Simulation summary

We ran HSE06@PBE on Na3As-type trisodium antimonide (+3% strain applied along the [1$\bar{1}$00] axis) and found that its calculated E$_{g}$ (direct) is 0.955 eV. In experiments on Na3Sb (hexagonal, P63/mmc), the band gap is 1.1 eV (n-type photocathode). When zinc blende cadmium(II) telluride (+1% strain applied along the [001] axis) is calculated with r²SCAN, the calculated E$_{g}$ (direct) is 1.133 eV. In the lab, unstrained CdTe (cubic, F-43m) shows a band gap of 1.44 eV (direct). We ran GGA-PBEsol on Y$_{2}$InGaO$_{6}$ in R3, #146 (in the unit cell of Sc$_{2}$InGaO$_{6}$) and found that its calculated E$_{g}$ (direct) is 3.650 eV. We ran GGA-PBEsol on SnOS in P2$_{1}$3, #198 and found that its calculated E$_{g}$ (direct) is 0.378 eV. We ran r²SCAN on MoCrO$_{6}$ in Amm2, #38 and found that its calculated E$_{g}$ (direct) is 2.152 eV. We ran HSE06@PBE on Ag$_{2}$SnCSiO$_{7}$ in P2$_{1}$/m, #11 and found that its calculated E$_{g}$ (direct) is 3.519 eV. We ran GW (G0W0 from PBE) on B2 rubidium fluoride and found that its calculated E$_{g}$ (direct) is 9.162 eV. In the lab, RbF (cubic NaCl, Fm-3m) shows a band gap of 10.0 eV. When NaZnCO$_{3}$F in P$\bar{6}$m2, #187 (P = 4 GPa) is calculated with GGA-PBE, the calculated E$_{g}$ (direct) is 2.278 eV. When Ge3Si3N8 in Pm is calculated with HSE06@PBE, the calculated E$_{g}$ (direct) is 4.906 eV. When NbBr5 in I4/m is calculated with HSE, the calculated E$_{g}$ (direct) is 1.964 eV. We ran GGA-PBE on SiWO$_{5}$ in I4mm, #107 (P = 3 GPa) and found that its calculated E$_{g}$ (direct) is 1.765 eV. When Ga$_{3}$AlN$_{4}$ in P$\bar{4}$3m, #215 (+1% strain along [111], no Poisson relaxation) is calculated with rSCAN, the calculated E$_{g}$ (direct) is 2.714 eV. In the lab, Ga3AlN4 (alloy, P63mc) shows a band gap of 3.95 eV (film, 106 nm, 300 K, spectroscopic ellipsometry). We ran r²SCAN+rVV10 on LaScAl$_{2}$O$_{6}$ in Imm2, #44 (P = 1.5 GPa) and found that its calculated E$_{g}$ (direct) is 4.233 eV. We ran GGA-PBE on alpha-cristobalite silicon(IV) oxide in P4$_{1}$2$_{1}$2, #92 and found that its calculated E$_{g}$ (direct) is 5.505 eV. Experiment gives SiO2 (P42/mnm) an optical gap of 8.75 eV (single crystal, 290 K, optical absorption threshold). When zinc-blende AlP in F-43m is calculated with GW (G0W0 from PBEsol), the calculated E$_{g}$ (direct) is 4.158 eV. As measured, it has a smallest direct gap of 3.62 eV (zincblende, 298 K). When tetragonal strontium acetylide is calculated with GW (G0W0 from PBE), the calculated E$_{g}$ (direct) is 4.470 eV. We ran GGA-PBEsol on α-Ga2O3 in R-3c (+2% uniaxial strain along [0001]) and found that its calculated E$_{g}$ (direct) is 2.788 eV. As measured, unstrained Ga2O3 (α (corundum), R-3c) has a smallest direct gap of 5.3 eV. We ran r²SCAN+D4 on Mg$_{5}$ZnO$_{6}$ in P$\bar{6}$m2, #187 and found that its calculated E$_{g}$ (direct) is 3.471 eV. We ran HSE06@PBE on plumbous oxide in Pmn2$_{1}$, #31 (+1.5% (010) biaxial strain) and found that its calculated E$_{g}$ (direct) is 2.736 eV. When unstrained PbO (P4/nmm) is measured, the smallest direct gap is 2.84 eV (300 K, optical absorption). When Ga$_{4}$Al$_{4}$As$_{7}$Sb in Pm, #6 is calculated with HSE06@PBE, the calculated E$_{g}$ (direct) is 1.160 eV. We ran GGA-PBEsol on KScZr$_{2}$O$_{6}$ in I$\bar{4}$2m, #121 and found that its calculated E$_{g}$ (direct) is 3.229 eV. We ran PBE0@PBE on ZnSiN2 in Pna21 (on the lattice of ZnGeN2) and found that its calculated E$_{g}$ (direct) is 5.099 eV. When zinc metasilicate ilmenite (+0.75% strain applied along the [1$\bar{1}$00] axis) is calculated with r²SCAN, the calculated E$_{g}$ (direct) is 4.472 eV. We ran AM05 on LiPTeO$_{6}$ in Imma, #74 and found that its calculated E$_{g}$ (direct) is 2.133 eV.